Computed values

The (11-20) surface of BaSnO3 (R-3) (8.5 Å film) was studied in r²SCAN+D3(BJ), where its calculated minimum direct band gap equals 2.954 eV. As measured, bulk BaSnO3 (cubic perovskite, Pm-3m) has a smallest direct gap of 3.57 eV (single crystal, 300 K, STEM-EELS).

Within HISS+SOC, the As1 O6 Pb1 V1 (11-20) surface (P312, No. 149) (5.0 Å thick film) is found to have a calculated minimum direct band gap of 4.629 eV.

the As1 Cu1 Mg1 (11-20) surface (P3m1, No. 156) (8.2 Å thick film) was studied in HSE06 hybrid DFT, where its calculated minimum direct band gap equals 0.696 eV.

the Bi1 Na3 Sb2 Sr3 (10-10) surface (P-62m, No. 189) (14.2 Å thick film) was studied in r²SCAN+D4, where its calculated minimum direct band gap equals 0.768 eV.

Within r2SCAN meta-GGA, the As2 Au1 Ba2 Cu1 (11-20) surface (P-6m2, No. 187) (8.8 Å thick film) is found to have a calculated minimum direct band gap of 0.724 eV.

Within HISS, the Cs2 S4 Sr1 Zn2 (110) surface (C2/m, No. 12) (11.8 Å thick film) is found to have a calculated minimum direct band gap of 3.950 eV.

the ordered In0.4Ga0.6P0.2As0.8 (100) surface (Imm2, No. 44) (8.2 Å thick film) was studied in HSE06 hybrid DFT, where its calculated minimum direct band gap equals 1.664 eV.

Within HSE12, ordered GaTe0.5Se0.5 (C2/m, No. 12) is found to have a calculated minimum direct band gap of 1.608 eV and an orientationally averaged effective hole mass (harmonic average) of 0.322 mₑ. Experiment gives GaTe0.5Se0.5 (alloy, monoclinic, C2/m) a band gap of 1.8 eV (nanostructure, photoluminescence).

the ordered In0.6Ga0.4As0.4Sb0.6 (11-20) surface (R3m, No. 160) (8.8 Å thick film) was studied in HISS, where its calculated minimum direct band gap equals 1.602 eV.

Within HSE06+D3, a two-dimensional crystal of CrS2 (chromium disulfide) (R3m, No. 160) (1 ML) is found to have a calculated minimum direct band gap of 1.503 eV and an orientationally averaged effective hole mass (harmonic average) of 0.673 mₑ.

Within HSE12s, a two-dimensional crystal of Cl1 Li1 O2 (P42/ncm, No. 138) (1 ML) is found to have a calculated minimum direct band gap of 5.733 eV.

Within r2SCAN meta-GGA, the (001) surface of NaGaAs (C2/m) (7.1 Å film) is found to have a calculated minimum direct band gap of 1.170 eV.